crystal & space group & system & functional & remark & result & experiment \\
\hline
Ba2ZrSnO6 & Fm-3m & neutral Sn vacancy, 40-atom cell & r2SCAN & doubtful: the moment doesn't fit the electron count, so bands are partly filled on this k-mesh & theoretical width of the largest electronic gap close to E$_{F}$ 3.802 eV; theoretical HOMO-LUMO energy gap ΔE$_{HL}$ 0.000 eV & undoped BaZr0.5Sn0.5O3 (alloy, Pm-3m): band gap 4.2 eV (UV-vis diffuse reflectance at room temperature) \\
SnSb & I-4m2 & (100) surface, 6.1 Å film & PBE & - & surface energy per unit area 0.21 J/m^2 & - \\
NaI & Fm-3m & Ag substituting for Na, 1 in 16 & LDA & doubtful: it includes the strain energy of another functional's geometry & substitutional energy 2.49 eV & - \\
rhombohedral bismuth sulphide & R$\bar{3}$m & 2D form, 2 layers & HSE06@PBE & - & electron affinity 5.12 eV & - \\
(0 1 0) monoclinic Ca$_{4}$PAsI$_{2}$ surface & C2/m & 4.4 Å film & PET-MAD-S 1.6 (machine-learned potential) & - & surface energy per unit area 0.63 J/m^2 & - \\
monoclinic H$_{4}$CdZnO$_{4}$ & P2/m & 2D form, 1 layer & r2SCAN & - & IP 4.31 eV & - \\
(11$\bar{2}$0) rhombohedral Si$_{2}$GeSn surface & R3m & 8.2 Å film, hydrogen-capped & revPBE & - & theoretical bandgap energy 1.27 eV & - \\
monoclinic SbNbS$_{4}$ & P2/m & 2D form, 1 layer & PBE & doubtful & work function Φ 5.65 eV & - \\
(11$\bar{2}$0) rhombohedral elemental antimony surface & R$\bar{3}$m & 8.7 Å film & PBEsol & - & work function Φ 4.31 eV & Sb (rhombohedral, R-3m): work function 4.55 eV \\
(0 0 1) pyrite-type copper diselenide surface & - & 9.0 Å film & LDA & - & mean nearest-neighbour (NN) spacing 2.389 Å; slab thickness d between the centres of the outermost atoms 7.442 Å; minimum atomic pair distance r$_{min}$ 2.360 Å & - \\
tetragonal dicopper sulfide & I4$_{1}$/amd & P incorporated on the S sublattice, under +0.75% of biaxial strain in the (001) plane, 1 in 8 & PBE & doubtful & density of states N(E) averaged over approximately E$_{F}$ ± 0.4 eV 0.183 states/eV per atom & - \\
anatase TiO2 & I41/amd & - & RPBE & doubtful: it includes the strain energy of another functional's geometry & E$_{f}$ -2.89 eV/atom & formation enthalpy -939.7 kJ/mol (anatase, 298 K) \\